r²SCAN+D3 predicts that C15 Fe2Zr (Fd-3m, no. 227) has a compression modulus of 139 GPa. In the lab, it shows a bulk modulus of 148.2 GPa. vdW-DF3-opt2 gives Pd2Si (P-62m, no. 189) a formation energy per atom of -0.69 eV/atom. In the lab, it shows a formation enthalpy of -240.2 kJ/mol. r²SCAN+rVV10 predicts that CeCoIn5 (P4/mmm) has a spin moment of cerium of 0.96 μB and a spin moment of cobalt of 0.98 μB. rev-vdW-DF2 gives Be (P63/mmc, no. 194) a compression modulus of 122 GPa. In experiments on it, the bulk modulus is 116 GPa. vdW-DF-cx predicts that chalcopyrite CuGaSe2 has an a-axis length of 5.604 Å and a lattice parameter c of 11.123 Å. In the lab, it shows a = 5.61, c = 11 Å (chalcopyrite, 298 K). RPBE predicts that orthorhombic Br2Ca has a V/N of 36.7 Å^3/atom. When it is measured, the volume is 32.74 Å³/atom (diffraction). PBE0 predicts that YAG (Y3Al5O12) (Ia-3d) (remark: without LO-TO splitting) has a top zone-centre optical mode of 871 1/cm. In the lab, Y3Al5O12 (Ia-3d) shows a highest zone-centre phonon of 857 cm⁻¹ (garnet, powder, 300 K, Raman spectroscopy). PBE0 predicts that filled skutterudite CeFe4P12 (Im-3) has a formation energy per atom of -0.47 eV/atom.